Simulation summary

Calculations on orthorhombic NbO5Ta (No. 31) with MACE-MPA-0+D3(BJ) (machine-learned potential) yield a cell volume per atom of 14.3 A^3/atom.

Calculations on monoclinic O8RhSbSr4 (No. 12) with MACE-MPA-0 (machine-learned potential) yield a cell volume per atom of 14.8 A^3/atom.

With PET-OMat-S (machine-learned potential), we obtain for tetragonal Ba2Bi3PPd4 (No. 99) a cell volume per atom of 26.3 A^3/atom.

Calculations on monoclinic ordered GaP0.875Sb0.125 (No. 8) (+1.5% strain applied along the [010] axis) with PET-OMat-S (machine-learned potential) yield a cell volume per atom of 22.1 A^3/atom.

With TPSS, we obtain for cubic platinum (No. 225) a cell volume per atom of 15.3 A^3/atom. Experiment gives it a volume of 15.08 Å³/atom (diffraction).

With PBE, we obtain for hexagonal C4DyLaRu6 (No. 191) ((11-20) biaxial strain, ε = +1.2%) a cell volume per atom of 13.0 A^3/atom.

With CHGNet 0.3.0 (machine-learned potential), we obtain for triclinic N2OZr2 (No. 1) (-4.5% strain applied along the [001] axis) a cell volume per atom of 12.9 A^3/atom.

With PBE+D3(BJ), we obtain for demicheleite-(Cl) (bismuth sulfochloride) a cell volume per atom of 25.3 A^3/atom. When it is measured, the volume is 25.33 Å³/atom (diffraction).

With PBE, we obtain for PdPtGe (Pm) a cell volume per atom of 15.6 A^3/atom.

Calculations on TiSn2S5Se (P3m1) with r2SCAN+D3(BJ) yield a cell volume per atom of 22.3 A^3/atom.

Calculations on MnFeCo (P3m1) with MACE-MPA-0 (machine-learned potential) yield a cell volume per atom of 10.7 A^3/atom.

With PET-MAD-S 1.6 (machine-learned potential), we obtain for trigonal N3Nb2V (No. 164) (at p = 3 GPa) a cell volume per atom of 10.0 A^3/atom.

Calculations on tetragonal GeSiTa (No. 107) ((001) biaxial strain, ε = +1.5%) with PET-OMAD-S (machine-learned potential) yield a cell volume per atom of 15.5 A^3/atom.

With PET-OMat-S (machine-learned potential), we obtain for cubic ordered MnHg0.5Cd0.5 (No. 225) (-1.2% strain applied along the [111] axis) a cell volume per atom of 18.1 A^3/atom.

With GFN1-xTB (tight binding), we obtain for orthorhombic ordered InP0.4As0.6 (No. 44) ((010) biaxial strain, ε = +1.5%) a cell volume per atom of 27.8 A^3/atom.

With PBE+D3(BJ), we obtain for orthorhombic AlB3N4 (No. 44) a cell volume per atom of 9.9 A^3/atom.

With PBE+D3(BJ), we obtain for zinc-blende aluminum phosphide (No. 216) a cell volume per atom of 20.3 A^3/atom.

Calculations on orthorhombic AuInN2Sr4 (No. 38) (+3.6% strain applied along the [100] axis) with PBEsol yield a cell volume per atom of 24.5 A^3/atom.

Calculations on tetragonal ordered Sr0.5Ca0.5Zr0.5Ti0.5O3 (No. 82) with PBE yield a cell volume per atom of 12.8 A^3/atom.

With CHGNet 0.3.0 (machine-learned potential), we obtain for orthorhombic Sb2Sc3W3 (No. 38) (at p = 2 GPa) (remark: doubtful: it relaxed to a cell whose proportions differ from the given one's by over 8%) a cell volume per atom of 18.6 A^3/atom.

With r2SCAN, we obtain for Cu2SiP2 (Pmmm) (at 5 GPa) a cell volume per atom of 14.5 A^3/atom.

With r2SCAN, we obtain for B82 InNi2 (at p = 2 GPa) a cell volume per atom of 13.5 A^3/atom. In experiments on InNi2 (P63/mmc) at ambient pressure, the volume is 13.56 Å³/atom (diffraction).

With PET-OMAD-S (machine-learned potential), we obtain for tetragonal AgCu (No. 123) (+3% strain applied along the [001] axis) a cell volume per atom of 14.1 A^3/atom.

With PET-OMAD-S (machine-learned potential), we obtain for monoclinic ordered W0.25Mo0.75N (No. 10) ((010) biaxial strain, ε = +2.4%) a cell volume per atom of 10.1 A^3/atom.